Computed values

crystal	symmetry	case	method	remark	highest-frequency Γ mode without LO–TO splitting [1/cm]	experiment
In3Ga2AlP6	P3m1	-	GGA-PBEsol	without LO-TO splitting	432	-
monoclinic CsRbGe₂Cl₆	No. 6	-	PET-MAD-S 1.6 (machine-learned potential)	without LO-TO splitting	315	-
tetragonal CdZnS₂ (cadmium zinc sulfide)	No. 115	(001) biaxial strain, ε = +1.5%	GGA-PBEsol	without LO-TO splitting	298	-
YScAl2O6	I-42m	-	r²SCAN	without LO-TO splitting	826	-
orthorhombic ScAlN₂ (scandium aluminum nitride)	No. 33	(100) biaxial strain, ε = -1.5%	GGA-PBEsol	without LO-TO splitting	744	-
MnPtNi6	Fm-3m	-	PET-OMat-S (machine-learned potential)	without LO-TO splitting	282	-
tetragonal MgLiBi intermetallic	No. 129	-	GGA-PBEsol	without LO-TO splitting	331	-
trigonal AgScO₂ (silver scandium oxide)	No. 156	-	GGA-PBE	without LO-TO splitting	714	-
rock-salt ZrN	Fm-3m	-	SevenNet-l3i5 (machine-learned potential)	without LO-TO splitting	452	-
rhombohedral ScInN₂ (scandium indium nitride)	No. 166	-	PET-MAD-S 1.6+D3(BJ) (machine-learned potential)	without LO-TO splitting	617	-
tetragonal NaSc₂NbO₆ (sodium scandium niobium oxide)	No. 99	-	SevenNet-l3i5 (machine-learned potential)	without LO-TO splitting	806	-
scacchite (MnCl2)	R-3m	-	vdW-DF-C09	not the ground state; without LO-TO splitting	262	highest zone-centre phonon 234.5 cm⁻¹ (298 K, A1g mode, Raman)
trigonal Ga₂AsSb	No. 156	-	GGA-PBE	without LO-TO splitting	242	-
tetragonal Al₅PAs₄	No. 82	(001) biaxial strain, ε = -1.5%	GGA-PBEsol	without LO-TO splitting	416	-
tetragonal Ga₂AlAs₂Sb	No. 119	(001) biaxial strain, ε = -0.5%	GGA-PBE	without LO-TO splitting	348	-
w-boron nitride	No. 186	-	GGA-PBEsol	without LO-TO splitting	1116	BN (hexagonal, AA' stacking, P63/mmc): highest zone-centre phonon 1367 cm⁻¹ (infrared spectroscopy)
cubic tungsten(VI) sulfide	No. 221	-	r²SCAN	without LO-TO splitting	356	-
B20 cobalt monosilicide	-	(001) biaxial strain, ε = -0.5%	GFN1-xTB (tight binding)	without LO-TO splitting	420	unstrained CoSi (B20 cubic, P213): highest zone-centre phonon 423.4 cm⁻¹ (single crystal, 40 K, inelastic neutron scattering)
tetragonal Mg₂PbSn₂S₅ (magnesium lead tin sulfide)	No. 139	-	GGA-PBE	without LO-TO splitting	327	-
InGaAlP3	P3m1	-	GGA-PBEsol	without LO-TO splitting	435	-
AgCu2Sb	F-43m	-	PET-MAD-S 1.6 (machine-learned potential)	without LO-TO splitting	125	-
tetragonal NbZrN₂ (niobium zirconium nitride)	No. 123	-	r²SCAN	without LO-TO splitting	517	-
B2 TiRh	Pm-3m	-	CHGNet 0.3.0 (machine-learned potential)	without LO-TO splitting	116	-
tetragonal WSi2	I4/mmm	+1.2% uniaxial strain along [110]	GGA-PBEsol	without LO-TO splitting	447	WSi2 (I4/mmm): highest zone-centre phonon 450 cm⁻¹ (film, Raman scattering)